Computed values

formula	space group	system	theory	remark	result	expt.
8H-SiC	-	ε_[0001] = +3%, uniaxial	r2SCAN	without LO-TO splitting	highest phonon wavenumber at q = 0 (without LO–TO splitting) 912 cm⁻¹	unstrained SiC (3-layer polytype, F-43m): highest zone-centre phonon = 795 cm⁻¹ (Raman)
BiSnO2Cl	I4mm, No. 107	-	r²SCAN+rVV10	-	hole conductivity effective mass (directional harmonic mean) 2.475 m_e	-